DFT results

| crystal | space group | method | remark | formation energy from the elements [eV atom⁻¹] | expt. |
|---|---|---|---|---|---|
| Ba₃InO₅ | I4/mcm, no. 140 | HSE06 | - | -2.0 | - |
| Sr₂ZnCd₃Ge₂Si₂ | C2, no. 5 | PBEsol | - | -0.3 | - |
| HfTi3Zr4N2 | Fmmm | rev-vdW-DF2 | doubtful: it includes the strain energy of another functional's geometry | -0.8 | - |
| HfAuGa | F4̄3m, no. 216 | PBEsol | - | -0.5 | - |
| Cu₃TaSe₃Te | R3m, no. 160 | PBEsol | - | -0.4 | - |
| Sn₂MoS₃Te₃ | P3m1, no. 156 | rVV10 | - | -0.2 | - |
| SrSi₂ | P3̄m1, no. 164 | r²SCAN | - | -0.4 | SrSi2 (I41/amd): formation enthalpy = -120.9 kJ/mol, or -0.4177 eV/atom (298 K, Knudsen effusion mass spectrometry and weight loss) |
| Cd₂Si₂BiAs₃ | C2, no. 5 | r2SCAN+rVV10 | - | -0.1 | - |
| VTaNbC₃ | P3̄m1, no. 164 | PET-OMat-S (machine-learned potential) | - | -0.5 | - |
| In₄NP₃ | Cm, no. 8 | SOGGA | - | 0.0 | - |
| CaBiAsO₆ | P312, no. 149 | MACE-MPA-0 (machine-learned potential) | - | -1.7 | - |
| BaHOCl | P6₃mc, no. 186 | optB88-vdW | - | -2.4 | BaCl2Ba(OH)2 (phase not stated): formation enthalpy = -1824.4 kJ/mol (298 K) |
| Ga₃Al₂P₂As₃ | R3m, no. 160 | PBEsol | - | -0.4 | - |
| Ta2Tl | I4/mmm | PBEsol | - | 0.3 | - |
| SrAg₂SiTe₄ | I222, no. 23 | LDA | doubtful: it includes the strain energy of another functional's geometry | -0.4 | - |
| LiNbO₂ | R3m, no. 160 | r²SCAN | - | -2.6 | - |
| Sn₃PbTe₄ | Pm3̄m, no. 221 | PBEsol | - | -0.3 | - |
| Mn₈BC₃ | P422, no. 89 | PBEsol | - | -0.1 | - |
| CaRuAl₂ | P4/mmm, no. 123 | optB88-vdW | - | -0.5 | - |
| CsSnF3 | R3c | SevenNet-0 (machine-learned potential) | - | -2.5 | - |
| SrCa₃Ni₄C₄ | I4̄2m, no. 121 | PET-OMat-S (machine-learned potential) | - | 0.0 | - |
| W3Mo3Al2 | R32 | mBEEF | - | -0.2 | - |
| V2SSe2Te | P3m1 | r2SCAN+rVV10 | doubtful: it includes the strain energy of another functional's geometry | -0.8 | - |
| Sc₄AlN₅ | Immm, no. 71 | OFR2 | - | -2.0 | - |
| ZnCd2O3 | Cmc21 | SevenNet-0+D3(BJ) (machine-learned potential) | - | -1.2 | - |
| La₅Ta₂O₁₂ | C2/m, no. 12 | r²SCAN | - | -3.6 | - |
| V₂CO | I4₁/amd, no. 141 | r²SCAN | - | -1.3 | - |
| CdHgZnS₃ | Cm, no. 8 | r²SCAN | - | -0.7 | - |
| Mg₄Rh₃Ir | R3̄m, no. 166 | PET-OMat-S (machine-learned potential) | - | -0.4 | - |
| ScNb₂Al₄ | I4/mmm, no. 139 | HSE06 | - | -0.5 | - |
| Hg₃NCl₃ | Pm, no. 6 | SOGGA | doubtful | -0.1 | - |
| Zn₃WN₄ | I4̄2m, no. 121 | PBEsol | - | -0.3 | - |